Within BEEF-vdW, Ni incorporated on the Co sublattice in Co2ZnGe (#123) (1 out of 16) is found to have a spin polarization near the Fermi level of 10.66 %, a total magnetic moment per cell of 3.554 Bohr magnetons and a largest single-site spin moment (m_max) of 0.352 Bohr magnetons.
Within SOGGA, a neutral Cu interstitial in Ag6Cu (#166) (simulation box of 28 atoms) is found to have an average DOS within approximately ±0.4 eV of the Fermi level of 0.266 states/eV per atom.
Within DFT (PBEsol), a neutral missing Sc atom (13-fold site) in MgSc3Au2 (#123) (simulation box of 54 atoms) is found to have an average DOS within approximately ±0.4 eV of the Fermi level of 0.910 states/eV per atom.
Within DFT (PBEsol), a neutral missing Au atom (site 2 of 3) in Sr2Au4ZnGe3 (#115) (simulation box of 30 atoms) is found to have an average DOS within approximately ±0.4 eV of the Fermi level of 0.428 states/eV per atom.
A sheet of W2S3Te (C2/m) (1 layer) was studied in r²SCAN+D3(BJ) (remark: doubtful), where its conduction band minimum below the vacuum level equals 4.3 eV.
The (0001) surface of D024 TiPt3 (film 6.7 angstroms in thickness) was studied in HSE06 hybrid DFT, where its work function φ equals 5.3 eV. In experiments on TiPt3 (Pm-3m), the work function is 5.02 eV (single crystal, (111) face, ultraviolet photoelectron spectroscopy).
Within rMGGAC, the (010) surface of TaNb2W2Si10 (#69) (film 8.0 angstroms in thickness) is found to have a work function φ of 4.4 eV.
An atomically thin sheet of WSSe (#51) (1 ML) was studied in r²SCAN+D3(BJ), where its mean nearest-neighbour distance equals 2.444 angstrom, its vertical height h between the lowest and highest atoms equals 3.363 angstrom, its length of lattice vector a equals 3.235 angstrom and its unit-cell edge length b equals 5.598 angstrom.
Within HSE06 hybrid DFT, a neutral missing Au atom in CaAuF4 (#140) (simulation box of 24 atoms) (remark: doubtful: the average over energy may be far from the value at the Fermi level itself, and can even change the other way) is found to have an average DOS within approximately ±0.4 eV of the Fermi level of 0.292 states/eV per atom.
Within SG4, a thin (11-20)-oriented layer of BaCdOS (film thickness ~8 Å, plane indexed on the ordered lattice, Pb replacing the outermost Ba atoms) is found to have an E_vac − E_VBM of 5.4 eV.
A neutral Ge-on-Pt antisite (next to 3 Ge, 5 Pt and 2 Si) in ordered Pt3Ge1.5Si0.5 (#12) (30-atom simulation cell, with respect to the elemental phases) was studied in r²SCAN+SOC (remark: doubtful: it includes the strain energy of another functional's geometry), where its formation enthalpy equals 1.9 eV.
Within DFT (PBEsol), S incorporated on the C sublattice in TiTaAlC (#187) (1 out of 8) is found to have a substitution energy of 1.0 eV.
The (10-10) surface of Mg3Y3Pt2Al (#189) (film 12.9 angstroms in thickness) was studied in HSE06 hybrid DFT, where its work function φ equals 3.2 eV.
MgCdCu2O4 (#65) was studied in r2SCAN meta-GGA (remark: doubtful: a missing or small moment may come from starting with too little spin, or none), where its average DOS within approximately ±0.4 eV of the Fermi level equals 0.391 states/eV per atom.
Within DFT (PBEsol), MoWRu4Ni4 (#38) is found to have an E_f of 0.1 eV atom⁻¹.
Within DFT (PBEsol), Rh2AgSn4 (R-3m) is found to have an E_f of -0.3 eV atom⁻¹.
Within r²SCAN+rVV10, P incorporated on the C sublattice (3-fold site) in Y2Cr2C3 (#12) (1 out of 12) is found to have a substitution energy of -0.7 eV.
Within r2SCAN meta-GGA, F incorporated on the O sublattice (3-fold site) in CaH2PbO2Br2 (#8) (1 out of 8) is found to have a substitution energy of 1.9 eV.
CsKCdPbO4 (#10) was studied in HSE06 hybrid DFT, where its calculated Eg equals 2.0 eV.
Within r2SCAN meta-GGA, Be2GeSiP4 (#82) is found to have a calculated largest Eg near the Fermi energy of 1.111 eV and a calculated HOMO-LUMO gap of 1.111 eV.
An atomically thin sheet of NbMn2S6 (#12) (1 ML) was studied in rVV10, where its E_f equals -0.8 eV atom⁻¹.
Within DFT (PBEsol), a neutral In vacancy in TaFe4In (F-43m) (24-atom cell) is found to have an average DOS within approximately ±0.4 eV of the Fermi level of 0.862 states/eV per atom, a spin polarization near the Fermi level of -1.40 %, a total magnetic moment per cell of 24.06 Bohr magnetons and a largest single-site spin moment (m_max) of 1.868 Bohr magnetons.
Mo substituting for Ga in zinc-blende GaAs (F-43m) (1 in 16) was studied in r2SCAN meta-GGA, where its substitution energy equals 2.8 eV.
Mn substituting for Cr in TaNb2CrN2 (P4/nmm) (1 in 8) was studied in PET-OMat-S (machine-learned potential), where its substitution energy equals 0.1 eV.
The (100) surface of TaNb3Mo (#2) (film 10.3 angstroms in thickness) was studied in r²SCAN+SOC (remark: doubtful: it includes the strain energy of another functional's geometry), where its specific surface energy equals 2.7 J/m^2.
Within r2SCAN meta-GGA, the (100) surface of ZrNbN (P4/nmm) (6.6 Å film) is found to have a specific surface energy of 2.4 J/m^2.
Within HSE06 hybrid DFT, the (100) surface of BaFeRhAs2 (I-4m2) (7.9 Å film) is found to have a work function φ of 3.6 eV.
ZnCu3S4 (#215) was studied in DFT-LDA, where its B0 equals 97 GPa.
Within r2SCAN meta-GGA, Li incorporated on the Cu sublattice (4-fold site) in Y2Cu2O5 (#62) (1 out of 8) is found to have a length of lattice vector a of 6.208 angstrom, a unit-cell edge length b of 11.14 angstrom, a lattice parameter c of 7.118 angstrom, a ⟨d⟩ from the doped site to its 4 NNs of 1.983 angstrom and a ΔV/V (per-atom volumes) of -0.112 %.
Sc substituting for Nb in Nb3Te4 (P63/m) (8.33% Sc) was studied in r2SCAN meta-GGA, where its average DOS within approximately ±0.4 eV of the Fermi level equals 0.369 states/eV per atom.
Within r2SCAN meta-GGA, Ac2MnNiO6 (C2/m) is found to have a largest single-site spin moment (m_max) of 2.792 Bohr magnetons.
The (10-10) surface of V3Mo3Sb2 (#155) (film 10.1 angstroms in thickness) was studied in DFT-LDA, where its work function φ equals 4.5 eV.